Calculated properties

C3 La2 Mo2 (space group C2/m, monoclinic) by r²SCAN => volume per atom 16.5 Å³/atom
Ga1 Y3 Zn2 (space group P-3m1, trigonal), +2.4% biaxial strain in the (0001) plane by r2SCAN+SOC => volume per atom 23.6 Å³/atom
Ba3 Ca1 Ir2 O8 (space group P-3m1, trigonal) by r²SCAN => volume per atom 16.6 Å³/atom
Al1 Cd2 In3 O8 (space group R-3m, rhombohedral) by r²SCAN => volume per atom 13.0 Å³/atom
potassium tetratitanate (space group C2/m, monoclinic) by HSE06 => volume per atom 13.4 Å³/atom
RbFeF6 (space group R-3m), spins parallel by PBEsol => volume per atom 15.3 Å³/atom
α-carbon monoxide (space group P213, cubic), at 0.5 GPa by rev-vdW-DF2 => volume per atom 19.0 Å³/atom
Pb2Zn3S2Se3 (space group Imm2) by AM05 => volume per atom 26.5 Å³/atom
C3H5N3O4 (space group Cc, monoclinic), at 1.5 GPa by PET-MAD-S 1.6+D3(BJ) (machine-learned potential) => volume per atom 8.5 Å³/atom [measured: C3H5N3O4 (Cc) at ambient pressure: volume = 9.47 Å³/atom (173 K, diffraction)]
B2 Mn5 Sn1 (space group I4/mcm, tetragonal) by PBEsol => volume per atom 11.2 Å³/atom
Al3 As6 Ga4 In1 Sb2 (space group Cm, monoclinic) by HSE06 => volume per atom 25.0 Å³/atom
lithium chromite (space group C2/m, monoclinic) by rigid-ion Morse (force field) (remark: doubtful: it relaxed to a cell whose proportions differ from the given one's by over 8%) => volume per atom 8.8 Å³/atom [measured: LiCrO2 (R-3m): volume = 8.76 Å³/atom (diffraction)]
Co1 Pd1 Pt1 Si3 (space group P4mm, tetragonal), at 20 GPa by r²SCAN => volume per atom 11.9 Å³/atom
Al1 Cu1 Ir1 (space group Imma, orthorhombic) by PBEsol => volume per atom 12.8 Å³/atom
hexagonal-diamond germanium (space group P63/mmc, hexagonal) by CHGNet 0.3.0 (machine-learned potential) => volume per atom 23.9 Å³/atom [measured: Ge (Fd-3m): volume = 22.64 Å³/atom (298 K, diffraction)]
WMn2AlB4 (space group Pmmm) by HSE06 (remark: doubtful) => volume per atom 9.7 Å³/atom
N-diniobium pentoxide, -1% biaxial strain in the (001) plane by HSE06 => volume per atom 13.8 Å³/atom [measured: unstrained Nb2O5 (C2/c): volume = 11.91 Å³/atom (diffraction)]
cobalt monoaluminide (space group P213, cubic) by r²SCAN => volume per atom 11.7 Å³/atom
As2 Ga3 In1 N2 (space group Cm, monoclinic), at 3 GPa by PET-MAD-S 1.6 (machine-learned potential) => volume per atom 17.2 Å³/atom
Ag1 Ca4 Mg3 Sr4 (space group P1, triclinic) by PBEsol => volume per atom 37.6 Å³/atom
Ge1 S1 Se3 Sn1 (space group P21/m, monoclinic), +1.5% biaxial strain in the (100) plane by optPBE-vdW => volume per atom 25.6 Å³/atom
Cd6 S5 Se1 (space group P31m, trigonal) by PET-OMat-S (machine-learned potential) => volume per atom 26.8 Å³/atom
Ba1 Na1 Te3 Y1 (space group Cmcm, orthorhombic) by r²SCAN => volume per atom 34.4 Å³/atom
Zr3NiO (space group Cmcm) by PET-MAD-S 1.6 (machine-learned potential) => volume per atom 16.1 Å³/atom
Ag1 Co1 Cu1 W1 (space group F-43m, cubic) by r²SCAN (remark: doubtful) => volume per atom 14.0 Å³/atom
Hf2 S5 Se3 Ta2 (space group P3m1, trigonal), at 3 GPa by rev-vdW-DF2 => volume per atom 20.1 Å³/atom
Al1 B1 Cu2 S4 (space group Fmm2, orthorhombic) by HSE06 => volume per atom 16.3 Å³/atom
chromium diboride (space group Cmmm, orthorhombic), spins parallel by PBEsol => volume per atom 7.4 Å³/atom [measured: CrB2 (P6/mmm): volume = 7.82 Å³/atom (diffraction)]
CdZn3Se2Te2 (space group Pmm2) by Stillinger-Weber (force field) => volume per atom 26.7 Å³/atom
Na3WO4 (space group I-42m) by PBEsol => volume per atom 15.5 Å³/atom
Mg2 S4 Ti1 (space group P-3m1, trigonal) by PBEsol => volume per atom 20.5 Å³/atom
C24H22N2O4 (space group P-1), at 1.5 GPa by r2SCAN+D3(BJ) => volume per atom 8.1 Å³/atom [measured: C24H22N2O4 (P-1) at ambient pressure: volume = 9.49 Å³/atom (293 K, diffraction)]